Computed values

When tetragonal Cu3AuPd2 (P4/mmm) is calculated with r2SCAN, the lowest zone-centre optic mode frequency (negative when imaginary) is 87.04 1/cm. When GaAl3P3Sb (Pmm2) (on the lattice of GaAl3P3As) is calculated with r2SCAN, the lowest zone-centre optic mode frequency (negative when imaginary) is 65.30 1/cm. When cubic NaKRbAs (F-43m) is calculated with SCAN+rVV10, the heat of formation is -0.43 eV per atom. When RbAg2AuS2 (C2/m) is calculated with optB88-vdW (remark: doubtful: it relaxed to a cell whose proportions differ from the given one's by over 8%), the cell volume per atom is 27.5 Å³ per atom. We ran HSEsol on Ti2CuGe (P4/mmm) (+1% biaxial strain in the (001) plane, other dimensions held) (remark: doubtful: differences from other cells or methods may come from unequal k-meshes, smearings or other settings) and found that its lowest zone-centre optic mode frequency (negative when imaginary) is 122.2 1/cm. When hexagonal MoTa3N4 (P-6m2) is calculated with HSE06, the calculated energy band gap is 0.00 eV. We ran r2SCAN on ferroelectric NbLiO3 (-1% (0001) biaxial strain) and found that its lowest zone-centre optic mode frequency (negative when imaginary) is 160.6 1/cm, its orientation-averaged phonon thermal conductivity at room temperature is 5.240 W/m·K, its κL (⊥ c, 300 K) is 4.806 W/m·K, its c-axis κ_lat at room temperature is 6.107 W/m·K and its isotopically pure lattice thermal conductivity κ_pure at room temperature, averaged over x, y and z is 5.251 W/m·K. When unstrained NbLiO3 (R3c) is measured, the thermal conductivity is 4.2 W/(m K) (300 K, may be up to 25% too high), the thermal conductivity is 4.5 W/(m K) (single crystal, in the basal plane, 300 K) and the thermal conductivity is 4.4 W/(m K) (single crystal, along c, 300 K). We ran HSE06 on orthorhombic Ag2SiS3 (Cmc21) and found that its calculated energy band gap is 2.43 eV. We ran r2SCAN on tetragonal CoRuLaAs2 (I-4m2) (at the lattice parameters of SrRuCoAs2) and found that its c-axis resistivity–mean free path product is 13.33 10⁻¹⁶ Ω m². We ran PET-OMAD-S+D3(BJ) (machine-learned potential) on orthorhombic SiTe (Cmc21) (-2% (010) biaxial strain) (remark: doubtful: it relaxed to a cell whose proportions differ from the given one's by over 8%) and found that its cell volume per atom is 24.6 Å³ per atom. We ran PBEsol on monoclinic Hg3Cd3Se2TeS3 (Cm) and found that its cell volume per atom is 27.6 Å³ per atom. When monoclinic BAl2N3 (Cc) is calculated with PBEsol (remark: without LO-TO splitting), the highest Γ-point phonon frequency is 848 1/cm. We ran HSE06 on orthorhombic VK2I3F (Immm) and found that its lowest zone-centre optic mode frequency (negative when imaginary) is 34.45 1/cm. When BaCaCu2AsP (C2/m) is calculated with MACE-MPA-0 (machine-learned potential), the heat of formation is -0.79 eV per atom. When orthorhombic ZnTi2Ge3 (Amm2) is calculated with HSE06, the K0 is 122 GPa. When tetragonal NbTiO4 (I-4m2) is calculated with PBEsol (remark: without LO-TO splitting), the highest Γ-point phonon frequency is 602 1/cm. When trigonal Si3C (P-3m1) is calculated with HSE12s, the D(E) averaged from about 0.2 eV below to about 0.2 eV above EF is 0.127 states/eV per atom. We ran optB88-vdW on Ca3VN3 (Cmcm) and found that its cell volume per atom is 15.9 Å³ per atom. Experimentally, it has a volume of 16.04 Å³/atom (diffraction). We ran r2SCAN on tetragonal NiYP2 (I-4m2) and found that its D(E) averaged from about 0.2 eV below to about 0.2 eV above EF is 0.310 states/eV per atom, its average Fermi velocity is 6.227 10⁵ m/s, its isotropically averaged Drude plasma energy is 4.492 eV, its intraband plasma energy for polarisation parallel to the basal plane is 4.435 eV, its Drude ħω_p (c-axis component) is 4.602 eV and its ρ × λ (directional average) is 15.94 10⁻¹⁶ Ω m². We ran r2SCAN on monoclinic Sb2Te3 (P21/m) and found that its heat of formation is -0.10 eV per atom. Experiment gives Sb2Te3 (rhombohedral, R-3m) a formation enthalpy of -0.117 eV/atom (298 K). When Sn5Si7 (Cm) (at 1.5 GPa) is calculated with PBEsol, the calculated energy band gap is 0.00 eV. When rhombohedral Zn5HgS4Te2 (R3) is calculated with GLLB-SC, the harmonic mean of the directional hole effective masses is 0.329 mₑ. We ran HSE06 on cubic AuRuHfMg (F-43m) (at the lattice parameters of MgHfRuRh) and found that its D(E) averaged from about 0.2 eV below to about 0.2 eV above EF is 0.443 states/eV per atom and its average Fermi velocity is 6.609 10⁵ m/s. When YAl3C3 (P63/mmc) is calculated with r2SCAN (remark: without LO-TO splitting), the highest Γ-point phonon frequency is 858 1/cm.